Calculated properties

cubic Al1 Cu1 Mo1 W1 (F-43m, No. 216) / EAM (force field) / cell volume per atom 15.7 Å3/atom
rutile SnO2 (P42/mnm), -1.5% biaxial strain in the (001) plane / rigid-ion Morse (force field) / cell volume per atom 11.7 Å3/atom [experimental value: unstrained SnO2 (P42/mnm): volume 11.97 Å³/atom (diffraction)]
CuAu-ordered Ga2AsP (P-4m2) / LDA / cell volume per atom 20.7 Å3/atom
TiAgCuRu (P4mm) / MACE-MPA-0 (machine-learned potential) / cell volume per atom 15.1 Å3/atom
trigonal magnesium antimonide (P-3m1, No. 164) / MACE-MPA-0 (machine-learned potential) / cell volume per atom 27.0 Å3/atom [experimental value: volume 26.18 Å³/atom (diffraction)]
Sn3PbO8 (Immm) / PBE+D3 / cell volume per atom 13.2 Å3/atom
trigonal C2 Hf1 Ta1 (P-3m1, No. 164) / GGA-PBE / cell volume per atom 12.4 Å3/atom
TaMo3 (Cmmm) / rev-vdW-DF2 / cell volume per atom 16.2 Å3/atom
rock-salt rubidium iodide (Fm-3m, No. 225), at 2 GPa / GGA-PBE / cell volume per atom 45.6 Å3/atom [experimental value: RbI (Fm-3m) at ambient pressure: volume 49.47 Å³/atom (diffraction)]
Na3Sc2InS6 (C2/m) / GGA-PBEsol / cell volume per atom 20.1 Å3/atom
rhombohedral Se2 Tl1 Y1 (R-3m, No. 166) / optB88-vdW / cell volume per atom 29.3 Å3/atom
trigonal Al1 B1 P2 (P3m1, No. 156) / RPBE / cell volume per atom 16.5 Å3/atom
trigonal Ru3 Ta2 Ti1 (P-3m1, No. 164) / GGA-PBEsol / cell volume per atom 15.1 Å3/atom
tetragonal Al2 Ga1 N3 (I-4m2, No. 119) / GGA-PBEsol / cell volume per atom 10.8 Å3/atom
body-centered cubic lithium / PET-MAD-S 1.6 (machine-learned potential) / cell volume per atom 21.4 Å3/atom [experimental value: volume 21.05 Å³/atom (20 K, diffraction)]
face-centered cubic platinum, at 6 GPa / GGA-PBEsol / cell volume per atom 14.7 Å3/atom [experimental value: Pt (Fm-3m) at ambient pressure: volume 15.09 Å³/atom (diffraction)]
NaTl-type lithium aluminide, -1.5% strain applied along the [111] axis / PBE+D4 / cell volume per atom 15.4 Å3/atom
tetragonal ordered Ga0.75Al0.25P (P-4m2, No. 115) / GGA-PBEsol / cell volume per atom 20.2 Å3/atom
trigonal ordered Ga0.5Al0.5As (P3m1, No. 156), at 4 GPa / PBEsol+D3(BJ) / cell volume per atom 21.1 Å3/atom
tetragonal In1 N2 Ti1 (P4/mmm, No. 123), 1:1 superlattice / PET-MAD-S 1.6 (machine-learned potential) / cell volume per atom 11.2 Å3/atom
rock-salt tantalum carbide, at 2.5 GPa / TPSS / cell volume per atom 11.1 Å3/atom [experimental value: TaC (Fm-3m) at ambient pressure: volume 11.04 Å³/atom (diffraction)]
trigonal C1 Ti1 W1 (P3m1, No. 156) / r²SCAN+SOC / cell volume per atom 12.5 Å3/atom
Al (Fm-3m) / EAM (force field) / cell volume per atom 16.6 Å3/atom [experimental value: volume 16.41 Å³/atom (diffraction)]
Mg6BiAs3 (Cm) / LDA / cell volume per atom 22.0 Å3/atom
rutile rhodium dioxide / GGA-PBE / cell volume per atom 10.7 Å3/atom
trigonal Ir1 Ru1 (P-3m1, No. 164) / r²SCAN / cell volume per atom 13.9 Å3/atom
shandite-type Ni3Sn2S2 (R-3m, No. 166), under biaxial strain of +1.5% in the (0001) plane / LDA / cell volume per atom 15.7 Å3/atom [experimental value: unstrained Ni3Sn2S2 (R-3m): volume 16.19 Å³/atom (diffraction)]
tetragonal ordered Cd0.5Zn0.5S (P-4m2, No. 115) / GGA-PBEsol / cell volume per atom 21.9 Å3/atom
rhombohedral Be1 Se1 Te1 Zn1 (R3m, No. 160) / LDA / cell volume per atom 21.4 Å3/atom
tetragonal C1 Ge2 Si1 (P-4m2, No. 115), under biaxial strain of +3% in the (001) plane / GGA-PBEsol / cell volume per atom 16.9 Å3/atom
tetragonal Co2 Cu1 Nb1 (P4/mmm, No. 123) / GGA-PBE / cell volume per atom 12.8 Å3/atom
TiWRuIr (P4mm) / MACE-MPA-0 (machine-learned potential) / cell volume per atom 15.0 Å3/atom